Computed values

PET-OMat-S (machine-learned potential) run on AlWCo6 (space group P4/mmm) finished: V/N = 11.4 Å³ per atom
MACE-MPA-0 (machine-learned potential) run on GaAl₂As₃ (space group #44), uniaxially strained by -1.2% along [100] finished: V/N = 23.4 Å³ per atom
PBEsol run on Pb₃ZrTi₂O₉ (space group #99), +2% (001) biaxial strain finished: V/N = 13.3 Å³ per atom
rigid-ion Morse (force field) run on SnSi₃O₈ (space group #65) finished: V/N = 9.2 Å³ per atom
rev-vdW-DF2 run on CdZnO₂ (space group #123) finished: V/N = 12.3 Å³ per atom
PET-OMat-S (machine-learned potential) run on W3Mo4 (space group R3m) finished: V/N = 16.4 Å³ per atom
PBE run on PbSi5Ge6 (space group P3m1), +1.5% uniaxial strain along [0001] finished: V/N = 23.7 Å³ per atom
PBEsol run on YPb₂ (space group #191) finished: V/N = 28.7 Å³ per atom; vs expt.: YPb2 (Cmcm): volume = 27.77 Å³/atom (diffraction)
PET-OMat-S (machine-learned potential) run on Ba₂FeNbO₆ (space group #123), P4/mmm-type order, 67% pairs of dissimilar atoms finished: V/N = 14.0 Å³ per atom
PET-OMat-S (machine-learned potential) run on Al₃P₂As (space group #44) finished: V/N = 21.7 Å³ per atom
PBE+D3(BJ) run on LiGaSSe (space group P3m1) finished: V/N = 20.9 Å³ per atom
PET-OMat-S (machine-learned potential) run on Sr₂Tl₂NP (space group #47) finished: V/N = 29.3 Å³ per atom